Simulation summary

Formula; Symmetry; Case; experiment; Functional; Remark; Result
HfWO4; No. 13; (11-1) slab; -; r2SCAN; perhaps lowered by a distortion; surface energy σ 0.87 J m-2
Cd2GeSiN4; No. 82; -; -; r2SCAN; -; formation energy -0.41 eV atom⁻¹
Mg18Hg17SnS36; No. 5; -; -; r2SCANh; -; volume per atom 24.3 Å^3/atom
AgSbTe; No. 12; -; -; r2SCAN+rVV10; -; "modulus of elasticity in shear 16 GPa; Young's modulus E 41 GPa"
MgCdSi2As4; I-4; interstitial Co; -; the study of a defect in DD-RSH-CAM (with r2SCAN's lattice and size correction); -; "depth of the defect donor level below the conduction band edge (DD-RSH-CAM functional) 0.03 eV; DD-RSH-CAM energy separation between the deepest defect level and the nearer of the VBM and CBM 0.79 eV"
CuAu-ordered AgInS2; -; -; -; r2SCAN+rVV10; -; magnetization M 0.00 μB/atom
Cu2SnTe2S; Imm2; -; -; r2SCAN+rVV10; -; volume per atom 25.2 Å^3/atom
Hf5Ga3; P63/mcm; -; -; r2SCAN; -; "theoretical density 11.74 g/cm³; signed distance to the hull of all other phases (positive above) -13 meV/atom; cohesive energy 5.55 eV atom⁻¹; electronic DOS g(EF) 0.67 per eV per atom"
ScMgCo4B4; No. 123; -; -; r2SCAN; -; "elongation of the Wulff shape 1; ECS flatness 1.61; largest {hkl} Wulff area fraction 33 %; surface energy weighted by Wulff facet area fractions 2.23 J m-2; energy of formation of a 5 nm nanocrystal -0.203 eV atom⁻¹; sphericity of the Wulff shape 0.92"
Ni2Ga2Si; No. 164; -; -; r2SCAN; -; bulk elastic modulus 159 GPa
Cs2AuPS4; No. 57; -; -; r2SCAN; -; "modulus of elasticity in shear 5 GPa; Young's modulus E 14 GPa"
Zn3WN4; Pmn21; -; -; an optimally tuned hybrid (PBE-based); -; "tuned short-range Fock exchange fraction α 17.1 %; quadratic spread of the Wannier function used to tune the functional 1.71 Å²"
NP-LaPtSn; -; -; -; r2SCAN; -; magnetization M 0.00 μB/atom
BaCe2O4; Pnma; -; -; r2SCAN+rVV10; -; volume per atom 17.1 Å^3/atom
Zr3InS; No. 63; -; -; r2SCAN+rVV10; -; "modulus of elasticity in shear 52 GPa; Young's modulus E 137 GPa"
monoclinic CaGa2O4; -; -; volume = 13.29 Å³/atom (diffraction); r2SCAN; -; volume per atom 13.2 Å^3/atom
LaP2; Cc; (010) surface; -; the study of adsorption in HSE06 (starting from r2SCAN's structures); at this coverage; HSE06 ΔE_ads(H) -0.16 eV
In4As3P; No. 25; F in an interstitial position; -; r2SCAN; may include the filling of a band; interstitial fluorine binding energy 2.36 eV
Y4Bi8Ta3NbO28; No. 10; -; -; r2SCANh; -; magnetization M 0.00 μB/atom
In2TiO5; No. 62; neutral missing O atom; -; r2SCAN; unsure; change in net spin moment caused by a single vacancy 0.00 μB
Cs2NaCrF6; No. 166; -; -; r2SCAN+rVV10; -; "modulus of elasticity in shear 22 GPa; Young's modulus E 57 GPa"
Pt2Bi3Sb; No. 4; -; -; r2SCAN+rVV10; -; formation energy -0.33 eV atom⁻¹
K2Cu3Ge5O14; No. 2; -; -; r2SCAN+U; -; "theoretical density 4.37 g/cm³; signed distance to the hull of all other phases (positive above) 16 meV/atom"
Zn3Mo2O9; No. 11; (101) slab; -; band alignment (HSE06, as a correction to r2SCAN); about 1.2 eV more on a face of like energy; hole barrier height Φh from GaN (HSE06) 1.67 eV
V2O5; Pnma; -; -; G₀W₀@r2SCAN, before the exciton; -; computed QP gap Eg (G₀W₀, no e–h interaction) 3.70 eV
Mg3Zn12SiSe16; No. 119; -; -; r2SCANh; -; computed bandgap energy 0.94 eV
CaIn; No. 221; -; -; r2SCAN+rVV10; -; computed bandgap energy 0.00 eV
Mn4FeAl5; No. 83; -; -; r2SCAN; -; "modulus of elasticity in shear 79 GPa; Young's modulus E 189 GPa"
Y6Al2N; No. 225; (100) slab; -; r2SCAN+rVV10; -; surface energy σ 1.20 J m-2
BaTaO2N; No. 123; (201) slab; -; r2SCAN+rVV10; -; "depth of the conduction band minimum below the vacuum level in semilocal DFT 3.33 eV; depth of the valence band maximum below the vacuum level in semilocal DFT 4.03 eV"
Cs24Pr8Sb15O45(BO3); P3m1; -; -; r2SCAN; -; volume per atom 23.2 Å^3/atom
monoclinic HfO2; P21/c; no spin; HfO2 (P21/c): volume = 11.53 Å³/atom (diffraction); r2SCAN+rVV10; -; volume per atom 11.4 Å^3/atom